Calculated properties

formula; symmetry; case; experiment; functional; cell volume per atom [Å³ per atom]
CdAl4P4Te; No. 160; -; -; DFT-r2SCAN; 22.8
Ba4Ge3O10; No. 139; ε_[110] = -1.5%, uniaxial; -; DFT-HSE06; 12.9
Li2In; No. 63; -; -; MACE-MPA-0 (machine-learned potential); 18.7
CsLi2RhCl6; R-3; -; -; MACE-MPA-0 (machine-learned potential); 29.0
Gd3Rb2TlS6; No. 12; -; -; DFT-HSE06; 27.7
lithium nitride; No. 221; ε_[001] = -1.5%, uniaxial; unstrained Li3N (P6/mmm): volume 11.36 Å³/atom (diffraction); DFT-r2SCAN; 14.3
TiNb5; No. 12; -; -; HISS; 17.7
Ca3Ga2O6; No. 139; at 9 GPa; -; r2SCAN+D3(BJ)-ATM; 11.5
YSc2In2N5; No. 166; -; -; PET-OMAD-S+D3(BJ) (machine-learned potential); 12.0
EuZn; No. 123; -; EuZn (Pm-3m): volume 27.61 Å³/atom (diffraction); DFT-HSE06; 28.3
ordered Si0.5Ge0.25Sn0.25; No. 8; -; -; PET-OMAD-S (machine-learned potential); 24.8
MgHgZn3S5; No. 160; -; -; optB88-vdW; 21.8
Mg2Cd2SeTe3; Fmm2; -; -; DFT-r2SCAN; 32.6
calcium iodide; No. 189; -; -; DFT-r2SCAN; 35.2
CCl2F2; Fdd2; at 3 GPa; -; rVV10; 16.1
Cs2PtF4Cl2; No. 139; -; -; PET-MAD-S 1.6+D3(BJ) (machine-learned potential); 22.1
rhombohedral Bi2Te3; R-3m; at 1.5 GPa; Bi2Te3 (R-3m) at ambient pressure: volume 33.87 Å³/atom (diffraction); GFN1-xTB (tight binding); 29.6
Ba3BeN2O; No. 123; -; -; DFT-PBEsol; 20.0
GaBP2; No. 160; ε_[1-100] = +1.5%, uniaxial; -; r2SCAN+D3(BJ); 15.8
LaAuS2; No. 166; -; -; DFT-PBEsol; 30.2
ScAgSSe; No. 8; under biaxial strain of -3% in the (010) plane; -; optPBE-vdW; 20.6
CdRh2In; No. 225; -; -; DFT (LDA); 15.6
CaMg2Au3; No. 123; -; -; r2SCAN+SOC; 19.3
TiMoSi3C5; No. 156; under biaxial strain of -1% in the (0001) plane; -; DFT-PBEsol; 11.1
AlPS2Se2; C2; -; -; DFT-r2SCAN; 24.9
SnTaNbS4O2; No. 8; -; -; DFT-r2SCAN; 19.8
Mg2Cd2Hg2TeS5; No. 5; ε_[010] = -1.5%, uniaxial; -; MACE-MPA-0 (machine-learned potential); 27.2
CaGeSe2; No. 166; -; -; WC; 23.8
Nb5Mo; No. 65; ε_[010] = -2.4%, uniaxial; -; MACE-MPA-0 (machine-learned potential); 17.7
cubic barium fluoride; No. 225; under biaxial strain of -3% in the (001) plane; unstrained BaF2 (Fm-3m): volume 19.86 Å³/atom (diffraction); PET-OMAD-S (machine-learned potential); 18.9
cubic manganese hexafluorozirconate; No. 225; under biaxial strain of +1% in the (001) plane; -; DFT-HSE06; 17.9
Ca2Mg3Ga; No. 166; -; -; HSE03; 26.2